Within r2SCAN with semicore states, an O atom (bonded to 3 In at 2.08 to 2.10 Å) in amorphous In-Ga-O with In:Ga = 3:1 (defect-free, melt-quenched sample 4) (remark: such values missed their lab check; a learned potential made the glass) is found to have a C_Q(¹⁷O) of 6.15 MHz. Tetrakis(ethylmethylamido)hafnium adsorbed on a full inhibitor layer of acetic acid (bound by AcOH + NH2* → C2H3O2* + NH3; 4.3 per nm²) on amorphous Si3N4 with surface densities of 4.3 NH2 and 4.3 NH per nm² (1.16 nm² supercell) was studied in r2SCAN+rVV10 (remark: not checked against measurements; crowded by its periodic images; one patch of a glass that a learned potential made; the slab has a lower form), where its molecular ΔE_ads (negative for binding) equals -0.99 eV. The band of the bend of OH bonded to Si (mixed with the Si-O stretch of OH bonded to Si; motion of the slab's own bonds; the higher in wavenumber of 2 such; one mode per cell) at the reacting site before the step O-H* + Si(nPr)Cl3 → O-Si(nPr)Cl2* + HCl on a-SiO2 surface at a coverage of 4.1 OH/nm² (cell area 1.5 nm²) was studied in PBEsol (remark: not checked against measurements; one small patch, and a learned potential made the glass; less sure, as it couples to atoms that were held; rough, from few k-points), where its in-plane IR intensity per cell (x + y) equals 280 km/mol. ZrCuSiP in P4/nmm was studied in r2SCAN, where its lattice parameter a equals 3.577 angstrom and its unit-cell parameter c equals 9.512 angstrom. Measurements on ZrCuSiP (P4/nmm) find a = 3.566, c = 9.421 Å (powder X-ray diffraction).